Computed values

At the r²SCAN+D3(BJ) level, tetradymite-type Bi₂Te₂Se (R3̄m, no. 166) shows a lattice constant a of 4.303 Å and a lattice constant c of 30.96 Å. As measured, it has a = 4.298 Å (tetradymite type).

At the vdW-DF-C09 level, an arsenic atom occupying a phosphorus lattice site in W₃P (tungsten phosphide) (C2, no. 5) (1 in 8) shows a density of states within about 0.4 eV of the Fermi level of 0.605 states/eV per atom.

At the AM05 level, BaSrCdHg3 (R3m) (remark: doubtful: it includes the strain energy of another functional's geometry) shows a formation energy of -0.40 eV per atom.

According to MACE-MPA-0 (machine-learned potential), CaNiCN (P4/nmm, no. 129) has a lowest optical phonon at the zone centre (negative if imaginary) of 120.4 cm⁻¹.

According to HSE06 hybrid DFT, the (11-20) surface of Sc2Te3 (R-3) (7.0 Å film) has an ionization potential of 6.09 eV.

According to HSE06 hybrid DFT, the (112̄0) facet of intermetallic IrCo₃Ni₂ (P3m1, no. 156) (3.8 Å film) has a work function of 4.47 eV.

At the PBEsol+DMFT level, a neutral iron-site vacancy (site 3 of 3) in intermetallic Fe₃PtNi₄ (Pmmm, no. 47) (32-atom cell) shows a largest lasting moment of a d shell in the paramagnet of 2.631 μB and a largest instantaneous moment of a d shell of 2.820 μB.

According to DD-RSH-CAM, monoclinic MgWO₄ has a calculated widest gap near the Fermi level of 6.220 eV and a calculated gap between filled and empty levels of 6.220 eV. In the lab, it shows a band gap of 4.06 eV (wolframite, monoclinic).

At the PET-OMAD-S (machine-learned potential) level, intermetallic Sr₃Rh₄Zn₂ (C2/m, no. 12) shows a formation energy of -0.30 eV per atom.

According to optB88-vdW, the (100) facet of KFeAgF₆ (potassium iron silver fluoride) (C2, no. 5) (11.8 Å film) has an ionization potential of 7.13 eV.

At the DFT (PBEsol) level, wurtz-stannite Cu₂HgSiS₄ shows a calculated widest gap near the Fermi level of 0.525 eV and a calculated gap between filled and empty levels of 0.525 eV.

At the r2SCAN meta-GGA level, Zr₇TaAu₂C₄As₂ (Cm, no. 8) (far pair) (remark: doubtful: the cell, or its vacuum, may be too small for this result) shows an interaction energy of the pair (negative for attraction) of 0.008 eV.

According to HSE06 hybrid DFT, a neutral silicon-site vacancy in BaCu₂Si (barium copper silicide) (R3̄m, no. 166) (32-atom cell, from the pure elements) (remark: doubtful: it includes the strain energy of another functional's geometry) has a formation energy of 2.41 eV.

According to DFT-LDA, Cd₃HgSe₄ (cadmium mercury selenide) (Pmn2₁, no. 31) has a calculated band gap of 0.00 eV.

According to HISS, Mg₂Zn₃S₄Se (Imm2, no. 44) has a calculated band gap of 3.83 eV.

According to AM05, a phosphorus atom occupying an oxygen lattice site in CaScAsO (Pmma, no. 51) (1 in 8) (remark: doubtful: it includes the strain energy of another functional's geometry) has a substitution energy of 6.67 eV.

At the r2SCAN meta-GGA level, Ga substituting for Cd (site 4 of 4) in Cd4HgSeTe4 (P1) (1 in 12) shows a lattice constant a of 4.566 Å, a lattice constant b of 6.470 Å, a lattice constant c of 12.13 Å, a mean distance from the doped site to its 4 nearest neighbours of 2.735 Å and a change in volume per atom of -0.073 %.

At the r2SCAN meta-GGA level, a neutral yttrium-site vacancy in intermetallic Y₂ZnAl (Fm3̄m, no. 225) (32-atom cell) shows a mean outward shift of the defect site's first shell of neighbours of -0.067 Å and a largest shift of a host atom of 0.097 Å.

According to PET-OMat-S (machine-learned potential), intermetallic Ba₃Au₈Sn₃ (C2/m, no. 12) has a bulk modulus of 52 GPa.

According to r²SCAN+SOC, a neutral yttrium-site vacancy in Y₃NiAl₃Ge₂ (yttrium nickel aluminum germanide) (P31m, no. 157) (27-atom cell, from the pure elements) has a formation energy of 3.11 eV.

At the HISS level, the (112̄0) facet of MgPbSSe (P6̄m2, no. 187) (8.0 Å film) shows an electron affinity of 3.31 eV.

At the DFT-LDA level, the (101) facet of intermetallic Mg₂Rh₃In (P4/mmm, no. 123) (11.9 Å film) shows a density of states within about 0.2 eV of the Fermi level of 0.615 states/eV per atom.

According to HSE06 hybrid DFT, YTaN₂O (Pmc2₁, no. 26) has a volume of 13.0 Å³ per atom.

At the r²SCAN+SOC level, the (100) facet of intermetallic AgCu₂Al (Pmmn, no. 59) (12.9 Å film) shows a surface energy of 1.32 J/m².